DFT results

* high-pressure clinoenstatite (MgSiO₃) in C2/c, no. 15, P = 8 GPa: rigid-ion Morse (force field) volume 9.8 Å³ per atom [experiment: MgSiO3 (Pbca) at ambient pressure: volume = 10.42 Å³/atom (diffraction)]
* HgMn₃STe₃ in Amm2, no. 38: AM05 (remark: not the ground state; doubtful: it includes the strain energy of another functional's geometry) energy of formation 0.01 eV per atom
* Ru₂GaAl in P4/mmm, no. 123: DFT-PBEsol density of states within about 0.2 eV of the Fermi level 0.813 states/eV per atom, mean Fermi velocity 4.546 10⁵ m/s, shear modulus (Hill average) 111.6 GPa, Young's modulus (Hill average) 287.2 GPa, elastic constant C11 337.9 GPa, elastic constant C12 167.6 GPa
* SrMg₂H₆ in P-31m, no. 162: DFT (LDA) energy of formation -0.41 eV per atom